DFT results

SCAN run on Al₇PSb₆ (space group I4̄m2, tetragonal) finished: hole conductivity effective mass (directional harmonic mean) = 0.211 m₀
PET-OMAD-S (machine-learned potential) run on BaCd₂P₂ (space group P3̄m1, trigonal), -1.5% (112̄0) biaxial strain (remark: without LO-TO splitting) finished: top zone-centre optical mode = 268 1/cm; vs experiment: unstrained BaCd2P2 (P-3m1): highest zone-centre phonon 262 cm⁻¹ (powder, Raman)
r2SCAN meta-GGA run on CsIO₆Pd (space group P312, trigonal) finished: bulk modulus B0 = 56 GPa
r²SCAN-L run on H₃LiO₂ (space group C2/m, monoclinic), -1.5% (001) biaxial strain finished: CBM effective mass = 0.57 m₀
optPBE-vdW run on cubic Laves phase Ni₂Pu finished: N(E) within ~0.2 eV of EF = 2.522 states/eV per atom, spin polarization near the Fermi level = 80.37 %, maximum spin magnetic moment on a single atom = 5.035 μ_B
BEEF-vdW run on NbRh (space group P2/m, monoclinic) (remark: doubtful: it includes the strain energy of another functional's geometry) finished: formation energy from the elements = -0.39 eV per atom
r2SCAN meta-GGA run on Ga₅SnSr₅ (space group P6̄m2, hexagonal) finished: N(E) within ~0.4 eV of EF = 0.332 states/eV per atom
HSE06 hybrid DFT run on YCuHf2N4 (space group Cmcm) finished: calculated Eg (direct) = 1.157 eV
DFT (PBEsol) run on Au₄Ni₂TaV (space group C222, orthorhombic) finished: formation energy from the elements = -0.03 eV per atom
DFT-LDA run on PdCu3Au3In5 (space group P3m1) finished: N(E) within ~0.4 eV of EF = 0.351 states/eV per atom
HISS run on Cu₄IrTi (space group F4̄3m, cubic), (001) biaxial strain, ε∥ = +2.4%, ε⊥ = 0 finished: calculated band gap = 0.00 eV
TM run on S₇SeSn₃V (space group P3m1, trigonal) finished: net spin moment = 0.08 μ_B/atom